First-principles data

ZnI$_{2}$·H$_{2}$O (space group P2$_{1}$)
functional: r2SCAN
volume: 25.6 Å³ per atom

Rb$_{2}$OTe (space group P31m)
functional: r2SCAN
volume: 32.0 Å³ per atom

CaNiC (space group P4$_{2}$/mmc)
functional: r2SCAN
volume: 15.8 Å³ per atom

Ti$_{3}$As (space group Pm-3n)
functional: PBEsol
volume: 15.2 Å³ per atom

LaY$_{2}$Si$_{2}$ (space group I4/mmm)
functional: r2SCAN
volume: 27.4 Å³ per atom

Pt$_{2}$Cu$_{2}$BeSi (space group P4/mmm)
functional: r2SCAN
volume: 12.5 Å³ per atom

BaPdAl2 (space group Cmcm)
functional: r2SCAN
volume: 24.7 Å³ per atom

RbCl$_{3}$ (space group P6$_{3}$/mmc)
functional: r2SCAN+rVV10
volume: 28.0 Å³ per atom

RhIrP (space group Pnma)
functional: r2SCAN
volume: 13.6 Å³ per atom

γ-ZrNiH$_{3}$
functional: r2SCAN
volume: 7.9 Å³ per atom

KCu$_{2}$S$_{2}$ (space group I4/mmm)
functional: r2SCAN
volume: 19.1 Å³ per atom

Hg2Pb (space group Cmmm)
functional: r2SCAN
volume: 26.8 Å³ per atom

antifluorite Cu$_{2}$Te
functional: r2SCAN+rVV10
volume: 18.8 Å³ per atom

SrSnO$_{3}$ (space group R-3c)
functional: r2SCAN
volume: 13.3 Å³ per atom
measured: SrSnO3 (Pnma): volume = 13.07 Å³/atom (diffraction)

RaBaBi (space group Imm2)
functional: r2SCAN+rVV10
volume: 46.6 Å³ per atom

CdIBr (space group C2/m)
functional: r2SCAN+rVV10
volume: 35.6 Å³ per atom

Tl4BS3Br (space group Cm)
functional: PBEsol
volume: 26.9 Å³ per atom

Rb$_{3}$TlCl$_{4}$ (space group Im-3m)
functional: r2SCAN+rVV10
volume: 28.7 Å³ per atom

Li2Sb (space group Fm-3m)
functional: r2SCAN
volume: 22.8 Å³ per atom
measured: Li2Sb (P-62c): volume = 19.83 Å³/atom (diffraction)

L12 TiIr$_{3}$
functional: r2SCAN
volume: 14.3 Å³ per atom
measured: volume = 14.36 Å³/atom (diffraction)

ferroelectric LiNbO$_{3}$
functional: r2SCAN
volume: 10.6 Å³ per atom
measured: volume = 10.61 Å³/atom (293 K, diffraction)

Ti$_{2}$O$_{3}$(OH)$_{2}$·2H$_{2}$O (space group Pmn2$_{1}$)
functional: r2SCAN
volume: 8.9 Å³ per atom

ScCoP (space group Pnma), no spin
functional: r2SCAN
volume: 13.5 Å³ per atom

Ca$_{3}$CTe (space group Pm-3m)
functional: r2SCAN+rVV10
volume: 24.8 Å³ per atom

LuAu4Al4 (space group P4/mmm)
functional: PBE
volume: 18.3 Å³ per atom

Ti$_{6}$AgCd (space group Pm-3)
functional: r2SCAN
volume: 17.2 Å³ per atom

TcSn$_{2}$ (space group I4/m)
functional: r2SCAN
volume: 20.0 Å³ per atom

Ca$_{3}$PdPt$_{2}$Cd$_{3}$ (space group P-62m)
functional: r2SCAN
volume: 22.0 Å³ per atom

Ra$_{2}$LuAsO$_{6}$ (space group Fm-3m)
functional: r2SCAN
volume: 14.0 Å³ per atom

Y2TiGeO7 (space group Cm)
functional: r2SCAN
volume: 14.4 Å³ per atom

ZrICl$_{4}$ (space group C2)
functional: optB86b-vdW
volume: 32.7 Å³ per atom

KBr2Cl (space group Pnma)
functional: r2SCAN+rVV10
volume: 29.4 Å³ per atom